Simulation summary

Formula	Space group	Case	Functional	Remark	Result	experiment
anatase titanium(IV) oxide (100) surface	I4_1/amd	3.8 Å thick	HSEsol	-	theoretical lowest direct bandgap 4.668 eV	bulk TiO2 (anatase, I41/amd): smallest direct gap = 3.5 eV
calcium difluoride	Fm-3m	S_F, 1/16 substitution	PBEsol	-	theoretical max. energy gap near EF 5.035 eV; theoretical HOMO-LUMO gap 0.000 eV	undoped CaF2 (Fm-3m): band gap = 12.0 eV (approximate value)
zinc germanium dinitride (11-20) surface	R3m	8.1 Å thick	PBE	-	avg. NN distance rNN 1.873 Å; separation of the film's two opposite outermost atomic planes 7.014 Å; shortest interatomic contact 1.772 Å	-
barium zinc oxysulfide	Cmcm	-	HSE06@PBE	-	theoretical band-gap energy 3.4 eV	band gap = 3.9 eV (powder, diffuse reflectance)
GeC	R-3m	-	PBE	-	volume per atom 13 Å³ per atom	-
Na3AgO2	R-3c	-	PBE+U	doubtful	hole effective mass (harmonic mean over directions) 2.721 m_e	-
ordered YIn0.5Ga4.5N6	P1	-	PBE	-	formation energy referenced to the Pm phases of InGa3N4 and YGa3N4 -0.835 meV/atom	-
Mn2Fe3	C2/m	-	PBEsol	-	mean density of states in a window of roughly ±0.2 eV centred on EF 1.259 states/eV per atom; near-EF spin polarization 50.26 %; max. atomic spin moment ms 2.065 μB	-
PdTiMoS6	Cm	atomically thin sheet, 2-layer	optB88-vdW	doubtful	workfunction 5.7 eV	-
Ga4TeSeS2	P3m1	-	optB86b-vdW	-	theoretical HOMO-LUMO gap 0.039 eV	-
GeSiCSn	Pmn2_1	V_Sn^×, 32-atom simulation cell	PBE+D3(BJ)	doubtful	net spin magnetization integrated over the cell 0.114 μB; max. atomic spin moment ms 0.055 μB	-
ordered CdS0.25Se0.25Te0.5 (11-20) surface	R3m	11.0 Å thick	HSE06	-	theoretical band-gap energy 2.0 eV	-
ordered In0.5Ga0.5S0.25Se0.75	P3m1	P_S, 1/4 substitution	PBE+D3(BJ)	doubtful	net spin magnetization integrated over the cell 0.223 μB; max. atomic spin moment ms 0.039 μB	-
AgCd (11-20) surface	P-6m2	7.5 Å thick	PBE	doubtful	mean density of states in a window of roughly ±0.2 eV centred on EF 0.429 states/eV per atom	-
3C-gallium monophosphide (110) surface	-	5.8 Å thick	r²SCAN	-	IP 5.7 eV	ionisation energy = 6.01 eV ((110) face)
InGa3N4	Amm2	Pb substituting for Ga (site 1 of 2), under -0.5% of biaxial strain in the (010) plane ({110} on the underlying cubic axes), 16.7% Pb	PBE	-	unit cell dimension a 3.285 Å; lattice parameter b 6.899 Å; lattice constant c 9.334 Å; average distance from the impurity site to the 4 nearest atoms 2.213 Å; change in average atomic volume 3.886 %	-